DFT results

| Crystal | Symmetry | System | Theory | Remark | Result | observed |
|---|---|---|---|---|---|---|
| wurtzite LiBr | P63mc | - | rSCAN | - | atomic volume 25.2 Å³/atom | LiBr (Fm-3m): volume = 20.81 Å³/atom (diffraction) |
| ordered TiGe0.25Si1.75 | C2 | +3% [001] uniaxial strain, lateral dimensions fixed | LDA | doubtful: the average over energy may be far from the value at the Fermi level itself, and can even change the other way | density of states within about 0.4 eV of the Fermi energy 0.370 states/eV per atom | - |
| B4 MgO | - | - | GW (G₀W₀@PBEsol) | - | calculated minimum vertical band gap 5.683 eV | MgO (Fm-3m): band gap = 7.8 eV (direct) |
| ordered SnS1.5Te0.5 | P3m1 | with the lattice vectors of Mo2S3Te | LDA | - | calculated Eg 0.00 eV | - |